crystal & symmetry & functional & remark & result & observed \\
\hline
K3SbS4 & Cmc21 & hybrid DFT (HSE06) & - & computed least direct gap 3.39 eV; computed band gap with spin-orbit coupling 3.39 eV & - \\
monoclinic BiSbS3 & P2_1/m & DFT (PBEsol) & - & computed least direct gap 1.07 eV & - \\
tetragonal Na2HgSiTe4 & I-42m & hybrid DFT (HSE06) & - & computed least direct gap 1.42 eV; density 4.58 g/cm³ & - \\
orthorhombic NH4In2I3 & Cmm2 & rev-vdW-DF2 & - & computed least direct gap 1.99 eV & - \\
rhombohedral Li2CoScO4 & R-3m & r2SCAN+rVV10 & - & computed least direct gap 1.97 eV & - \\
tetragonal K2BaSbH & P4/mmm & hybrid DFT (HSE06) & - & computed least direct gap 1.26 eV; density 3.56 g/cm³; energy above competing phases 23 meV/atom & - \\
Na3GeS3 & R-3 & hybrid DFT (HSE06) & - & computed least direct gap 3.33 eV & - \\
In(NO2)Cl2 & Cmcm & hybrid DFT (HSE06) & - & computed least direct gap 4.55 eV & - \\
tetragonal Li4BN2(N3) & P4/mmm & DFT (r2SCAN) & - & computed least direct gap 3.56 eV & - \\
hexagonal InGaS2 & P6_3mc & hybrid DFT (HSE06) & - & computed least direct gap 1.97 eV & - \\
monoclinic PbCu2O2 & C2/c & hybrid DFT (HSE06) & - & computed least direct gap 1.72 eV & band gap = 1.7 eV (powder, optical measurement) \\
tetragonal LiCd2AsI2 & I-4m2 & hybrid DFT (HSE06) & - & computed least direct gap 2.12 eV & - \\
trigonal Ga2HfSe4 & P-3m1 & hybrid DFT (HSE06) & - & computed least direct gap 1.88 eV & - \\
CsRbLi2O2 & Immm & hybrid DFT (HSE06) & - & computed least direct gap 2.51 eV & - \\
monoclinic Sc2S3 & C2/m & hybrid DFT (HSE06) & - & computed least direct gap 2.53 eV; density 2.91 g/cm³; energy above competing phases -138 meV/atom & Sc2S3 (Fddd): band gap = 2.8 eV; Sc2S3 (orthorhombic, Fddd): density = 2.96 g/cm³ (powder, x-ray diffraction) \\
monoclinic AsNS2F6 & C2/m & hybrid DFT (HSE06) & - & computed least direct gap 3.33 eV & - \\
monoclinic Na3Sm2(BO3)3 & Cm & hybrid DFT (HSE06) & 4f levels left out & computed least direct gap 5.75 eV & - \\
ZnAs & Pbca & r2SCANh & - & computed least direct gap 1.50 eV; density 6.01 g/cm³ & - \\
orthorhombic PbTiO3 & Cmcm & hybrid DFT (HSE06) & - & computed least direct gap 4.49 eV; density 6.52 g/cm³; energy above competing phases 160 meV/atom & PbTiO3 (tetragonal, P4mm): density = 7.999 g/cm³ (single crystal) \\
monoclinic Hg2HfCl6 & C2/m & HSE06+D3 & - & computed least direct gap 3.30 eV; density 4.99 g/cm³; energy above competing phases 37 meV/atom & - \\
orthorhombic B3C2N2F3 & Amm2 & hybrid DFT (HSE06) & - & computed least direct gap 1.77 eV & - \\
trigonal SnAsBr & P3m1 & hybrid DFT (HSE06) & - & computed least direct gap 1.87 eV & - \\
monoclinic Cd5Te4I2 & Cm & hybrid DFT (HSE06) & - & computed least direct gap 1.95 eV & - \\
rhombohedral BaZnInP2 & R-3m & hybrid DFT (HSE06) & - & computed least direct gap 1.17 eV & - \\